Cd₃Hg₃Se₂Te₄ (Cm, #8) by GGA-PBEsol → volume 32.3 Å³/atom
CuAu (P6/mmm, #191) by SOGGA → volume 15.9 Å³/atom; vs observed: CuAu (P4/mmm): volume = 14.39 Å³/atom (diffraction)
ordered MgSe₀.₁₂₅S₀.₁₂₅Te₀.₇₅ (Pm, #6) by r²SCAN → volume 31.2 Å³/atom
Mo2Cu3Ni (P-6m2) by GGA-PBEsol → volume 12.8 Å³/atom
SiO₂ (silica) (C222₁, #20), pressure: 4 GPa by non-SCC DFTB (tight binding) → volume 11.8 Å³/atom; vs observed: SiO2 (C2221) at ambient pressure: volume = 15.08 Å³/atom (diffraction)
Na2ScO6Br (R-3) by SOGGA → volume 10.9 Å³/atom
MgHfRh₄Zn₂ (P4/mmm, #123) by r2SCAN+SOC → volume 14.5 Å³/atom
ordered Hg₀.₅Zn₀.₅Se₀.₈₇₅S₀.₁₂₅ (P1, #1) by r²SCAN → volume 25.4 Å³/atom
NaZr2BiTe2 (R-3m) by HISS → volume 27.7 Å³/atom
Ag₃O (P3̄1m, #162) by HSE06 → volume 15.5 Å³/atom; vs observed: volume = 15.16 Å³/atom (diffraction)
W (Pm-3n), -0.75% biaxial strain in the (001) plane by GGA-PBEsol → volume 15.7 Å³/atom; vs observed: unstrained W (Pm-3n): volume = 16.42 Å³/atom (diffraction)
GeBi4STe6 (P-3m1) by r2SCAN+rVV10 → volume 32.1 Å³/atom
Ru₄NiPdAl₄ (Amm2, #38) by GGA-PBEsol → volume 13.2 Å³/atom
LaYBiTe (Cm, #8) by HSE06 → volume 32.5 Å³/atom
ScInS2 (R-3m) by GGA-PBEsol → volume 21.6 Å³/atom
Hg₄Zn₂S₃Se₃ (P3m1, #156) by GAM → volume 27.8 Å³/atom
LuGe₂TaO₈ (I4̄, #82) by r²SCAN → volume 10.4 Å³/atom
PtO₂ (platinum dioxide) (P6₃mc, #186), -1% equibiaxial strain in (0001) by r2SCAN+D3(BJ) → volume 11.6 Å³/atom
BaIrRhB₂ (I4̄m2, #119) by r²SCAN → volume 17.6 Å³/atom
SnCd4SeTe4 (R3m) by GGA-PBEsol → volume 34.6 Å³/atom
Cs₄ZnP₂ (R3̄m, #166), +1.6% equibiaxial strain in (0001) by GGA-PBEsol → volume 42.0 Å³/atom
Al3BP3Sb (P3m1), at 2 GPa by LDA → volume 19.2 Å³/atom
Ca₂AlTaO₆ (Fm3̄m, #225) by revTPSS → volume 11.4 Å³/atom
WCo₃In₂ (P4/mmm, #123) by r²SCAN → volume 14.1 Å³/atom
Nb₄Mo₃Ni (Pmmm, #47) by HSE06 → volume 16.0 Å³/atom
TlMgZnBO3Br2 (R3) by HSE06 → volume 23.6 Å³/atom
Ga₂STe₂ (I4₁md, #109) by r²SCAN → volume 34.4 Å³/atom
rock salt tantalum carbide (Fm3̄m, #225) by OFR2 → volume 11.1 Å³/atom; vs observed: volume = 11.04 Å³/atom (diffraction)
ordered Hg₀.₅Cd₀.₅S₀.₅Te₀.₅ (R3m, #160) by PET-OMAD-S (machine-learned potential) → volume 29.6 Å³/atom
YGaAl₃N₅ (Imm2, #44), +0.5% equibiaxial strain in (100) by SevenNet-l3i5 (machine-learned potential) → volume 12.3 Å³/atom
RhSn (P6₃/mmc, #194) by BEEF-vdW → volume 19.9 Å³/atom; vs observed: RhSn (P213): volume = 16.90 Å³/atom (diffraction)
PtPdSi4 (P4/mmm), at 10 GPa by r²SCAN → volume 15.1 Å³/atom